Simulation summary

PBE+U run on Mn6AgCu2O12 (space group P-3) finished: energy of formation = -1.6 eV/atom
rev-vdW-DF2 run on Sn3SeO6 (space group P-1), -1.6% biaxial strain in the (001) plane (remark: doubtful) finished: hole mass (harmonic mean over directions) = 1.973 m_e
r²SCAN run on NbAgO2S (space group Ima2) (remark: doubtful: it includes the strain energy of another functional's geometry) finished: energy of formation = -1.7 eV/atom
PBE run on NbInLu4O10 (space group Cc) finished: energy of formation = -2.9 eV/atom
PBE run on cubic strontium hafnium oxide finished: mean electron mass = 0.49 m_e
PBE run on Al2BN3, two-dimensional crystal, +1% biaxial strain in its plane finished: ionization energy = 5.3 eV
rigid-ion Morse (force field) run on ZnMnO2 (space group P3m1), -1.5% biaxial strain in the (0001) plane finished: energy relative to the unstrained cell = 2.463 meV/atom, mean in-plane stress, positive in tension = -2.144 GPa
PBE+D3(BJ) run on ordered W0.5Mo0.5S1.75Se0.25 (space group Pm), -0.5% biaxial strain in the (001) plane (remark: doubtful: the k-points may have missed a band edge, or a crossing of bands) finished: theoretical band gap = 0.8 eV
vdW-DF2 run on NiCoAs2 (space group P-3m1) finished: density of states within about 0.2 eV of the Fermi level = 0.851 states/eV per atom, mean Fermi velocity = 3.803 10⁵ m/s
PBEsol run on rock-salt tin antimonide, +2.4% biaxial strain in the (001) plane, other dimensions held finished: lowest optical phonon at the zone centre (negative if imaginary) = 47.50 cm⁻¹
CHGNet 0.3.0 (machine-learned potential) run on ordered PbZr0.5Hf0.5O3 (space group Pmm2), -1.6% uniaxial strain along [001] finished: energy relative to the unstrained cell = 1.395 meV/atom, uniaxial stress, positive in tension = -1.899 GPa
PBE run on Nb2TaHfC4 (space group P-6m2), -1.5% uniaxial strain along [0001] finished: density of states within about 0.2 eV of the Fermi level = 0.313 states/eV per atom, energy relative to the unstrained cell = 5.537 meV/atom, uniaxial stress, positive in tension = -8.852 GPa
HSE06 run on NbPb2ScO6 (space group Amm2) finished: theoretical band gap = 3.9 eV; vs experiment: NbPb2ScO6 (alloy, Pm-3m): band gap = 3.2 eV (optical absorption edge)
PBE run on Fe6ScGe6 (space group P6/mmm), spins alternating (0001) planes finished: volume = 14 Å³/atom; vs experiment: Fe6ScGe6 (P6/mmm): volume = 13.66 Å³/atom (diffraction)
PBEsol run on lacunar spinel AlMo4S8 (space group F-43m), -1.5% biaxial strain in the (001) plane finished: energy relative to the unstrained cell = 4.677 meV/atom, mean in-plane stress, positive in tension = -2.717 GPa
HSE06@PBE run on Si2GeO6 (space group C2), +2.25% biaxial strain in the (001) plane, other dimensions held finished: theoretical smallest direct gap = 6.585 eV
PBEsol run on ordered Mg0.25Cd0.25Zn0.5O (space group P3m1), +1.5% biaxial strain in the (0001) plane, other dimensions held finished: mean distance to the nearest neighbour = 2.007 Å, shortest distance from Cd to its first shell of neighbours = 2.156 Å, longest distance from Cd to its first shell of neighbours = 2.239 Å
PBE run on Sc5InN6 (space group P2/m), +2% uniaxial strain along [010] finished: lattice constant a = 5.541 Å, lattice constant b = 3.283 Å, lattice constant c = 7.839 Å, density = 4.933 g/cm³, mean distance to the nearest neighbour = 2.242 Å, shortest distance from N to its first shell of neighbours = 2.203 Å
PBEsol run on HfC (space group P3m1) (remark: doubtful: it includes the strain energy of another functional's geometry) finished: energy of formation = 0.1 eV/atom; vs experiment: HfC (cubic, Fm-3m): formation enthalpy = -225.9 kJ/mol (298 K)
r²SCAN run on magnesium tin nitride (MgSnN2) (space group R3m) finished: lattice constant a = 3.407 Å, lattice constant c = 16.78 Å, density = 5.051 g/cm³, mean distance to the nearest neighbour = 2.047 Å
PBEsol run on B20 nickel monosilicide, -1% biaxial strain in the (001) plane finished: density of states within about 0.2 eV of the Fermi level = 0.347 states/eV per atom
PBEsol run on rock-salt carborundum (space group Fm-3m) finished: volume = 8 Å³/atom; vs experiment: SiC (R3m): volume = 10.36 Å³/atom (diffraction)
PET-OMAD-S (machine-learned potential) run on V2Ti5C2N5 (space group R3m) finished: shear modulus (Hill average) = 167.1 GPa, Young's modulus (Hill average) = 416.9 GPa, elastic constant C11 = 491.0 GPa, elastic constant C12 = 159.7 GPa, elastic constant C13 = 182.4 GPa, elastic constant C33 = 446.1 GPa
r²SCAN run on In2Ba3O6 (space group I4/mmm) finished: mean electron mass = 0.36 m_e
PBE+D3(BJ) run on ordered SnS1.5Se0.5 (space group P3m1), -1% biaxial strain in the (0001) plane finished: volume = 23 Å³/atom
r2SCAN+D3(BJ) run on BiSbS3 (space group C2/m) finished: volume = 26 Å³/atom
PBEsol run on Al2Ga2N3Sb (space group Pm), on the lattice of Ga2Al2N3As finished: mean distance to the nearest neighbour = 1.970 Å, mean distance from the Sb site to its 4 nearest neighbours = 2.478 Å
PBE run on zinc-blende aluminium nitride, +1.5% biaxial strain in the (111) plane finished: energy relative to the unstrained cell = 6.982 meV/atom, mean in-plane stress, positive in tension = 6.805 GPa
PBE run on ordered PdNiGe0.5Si1.5 (space group Pm), -1% biaxial strain in the (001) plane finished: volume = 14 Å³/atom
PBE run on PtIrMo6 (space group Pm-3), +1.12% shear strain between [110] and [001] finished: density of states within about 0.2 eV of the Fermi level = 1.269 states/eV per atom, energy relative to the unstrained cell = 0.320 meV/atom, shear stress = 0.591 GPa
r2SCAN+D3(BJ) run on ordered InTe0.5Se0.5 (space group P3m1) finished: lattice constant a = 4.176 Å, lattice constant c = 17.29 Å, density = 5.546 g/cm³, mean distance to the nearest neighbour = 2.741 Å
PET-MAD-S 1.6 (machine-learned potential) run on ZnMg5O6 (space group C2/m) finished: volume = 9 Å³/atom